Within G0W0@HSE06, Fe2MgCu3O8 (space group C2/m) (start: HSE06) is found to have a G0W0 quasiparticle band gap with an HSE06 starting point of 1.24 eV, a spin-conserving Eg^dir (G0W0/HSE06) of 1.75 eV, an energy separation between spin-up and spin-down conduction band minima from one-shot GW on HSE06 of 2.22 eV and an energy separation between spin-up and spin-down valence band maxima from one-shot GW on HSE06 of 0.52 eV.
Within r2SCAN+rVV10, Nb2Te2Se (space group C2/m) is found to have a ρ_calc of 7.50 g/cm³, an E_compound − E_competing phases of 15 meV/atom, an E_coh of 4.96 eV atom⁻¹ and an electronic density of states at the Fermi level N(EF) of 0.31 per eV per atom.
Within r2SCAN, YBaKB6O12 (space group R3) is found to have a ΔEf of -2.87 eV atom⁻¹.
W3ZnK4O12 (space group P2_12_12_1) was studied in HSE06, where its theoretical Eg^dir equals 6.14 eV, its theoretical Eg^SOC equals 6.07 eV, its ρ_calc equals 3.83 g/cm³ and its E_compound − E_competing phases equals 27 meV/atom.
Within HSE06, ZnCa2AsN (space group P4/mmm) is found to have a ΔEf of -0.84 eV atom⁻¹.
Within Eliashberg theory (on r2SCAN's linear response, with PBEsol's spin-orbit correction), Y3SbSe2 (space group Immm) is found to have a λ × mean-squared phonon energy from r2SCAN (SOC correction included, if any) of 100 meV² and an α²F-weighted log-average phonon energy from r2SCAN, including any correction for SOC of 12.8 meV.
Within r2SCAN, Ta4TiSr3O15 (space group Pc) is found to have a ΔEf of -3.30 eV atom⁻¹.
As measured, AlRbO2 (Fd-3m) has a volume of 15.47 Å³/atom (diffraction). Within r2SCAN, AlRbO2 (space group Fd-3m) is found to have a cell volume per atom of 16.1 Å³/atom.
CuSmSb2 (space group P4/nmm) was studied in PBEsol (remark: 4f moments left out), where its magnetic moment equals 0.00 Bohr magnetons per atom.
Zn7MgO8 (space group P3m1) was studied in r2SCAN+rVV10, where its ΔEf equals -1.82 eV atom⁻¹.
V2Mg2CuO8 (space group P2_1/c) was studied in r2SCAN (remark: without LO-TO splitting), where its highest optical phonon frequency at Γ equals 931 1/cm.
Within r2SCAN, ZnTi3N (space group P4/mbm) is found to have a ΔEf of -0.98 eV atom⁻¹.